zinc-blende BP (F-43m, #216) by GGA-PBEsol => calculated minimum direct band gap 3.348 eV; vs measured: BP (F-43m): smallest direct gap 4.25 eV (film, photo- and electroreflectance)
CdGeCl6 (R3, #146), sheet, 2-layer by PBE+D3(BJ) (remark: doubtful) => E_vac − E_VBM 7.73 eV
stannite Cu2ZnGeSe4, magnesium on the copper site (MgCu), 1 out of 8 by GGA-PBEsol => calculated occupied-unoccupied gap 0.000 eV
ordered W0.5Mo0.5Se2 (Pmmn, #59), neutral tungsten-on-molybdenum antisite (WMo), 24-site supercell, all Δμ = 0 relative to the elemental phases by r²SCAN+rVV10 (remark: doubtful: it includes the strain energy of another functional's geometry) => energy of formation 0.45 eV
cubic double perovskite Sr2MgWO6 by HSE06@PBE => calculated electronic band gap 4.62 eV; vs measured: Sr2MgWO6 (I4/m): optical gap 3.6 eV (at room temperature, from the onset of optical absorption)
CdMg2O3 (Cm, #8) by PBE0@PBE => calculated electronic band gap 3.55 eV
CaHfO2Te (I4mm, #107), (1 0 0) facet, 7.6 Å thick film by r²SCAN => E_vac − E_VBM 3.10 eV
YCI, N substituting for C in a sheet, 12.5% N by r²SCAN => distance between the outermost atomic planes 6.967 Å, mean distance between the dopant and the closest atom 1.352 Å, per-atom area change ΔA/A0 0.463 %
Cs2GeCl6 (Fm-3m, #225), (1 1 1) facet, 11.8 Å thick film by HSE06 => E_vac − E_VBM 7.54 eV
AgInGe2O6 (R-3, #148), (11-20) facet, 5.2 Å thick film by AM05 (remark: doubtful: it includes the strain energy of another functional's geometry) => surface energy γ 0.58 J/m^2
Mg3AlCd3 (Cm, #8) by LDA => density of states within about 0.4 eV of the Fermi energy 0.368 states/eV per atom, enthalpy of mixing ΔH_mix from the C2/m end members Mg3Al4 and Mg3Cd4 15.15 meV/atom
zinc-blende GaP (F-43m, #216), silicon on the gallium site (SiGa), 1 out of 16 by GGA-PBE => length of lattice vector a 5.498 Å, mean distance between the dopant and its 4 nearest neighbours 2.300 Å, atomic volume change ΔΩ/Ω0 -0.401 %
InGa6AlN8 (Pm, #6) by GGA-PBEsol => length of lattice vector a 5.225 Å, unit cell dimension b 3.210 Å, c-axis lattice parameter 11.18 Å
rutile GeO2, (1 0 0) facet, 11.1 Å thick film by HSE06@PBE => electron affinity χ 6.07 eV
ordered In0.5Al0.5Sb (P3m1, #156), neutral missing antimony atom (VSb) (next to 1 Al and 3 In), 36-atom supercell by r²SCAN (remark: doubtful) => total spin moment per cell 0.249 Bohr magnetons, highest spin moment of any atom 0.020 Bohr magnetons
W3MoSe4Te4 (Pmm2, #25), bismuth on the tellurium site (BiTe) (next to 1 Mo and 2 W), 25% Bi doping by r²SCAN0 (remark: doubtful) => total spin moment per cell 0.165 Bohr magnetons, highest spin moment of any atom 0.061 Bohr magnetons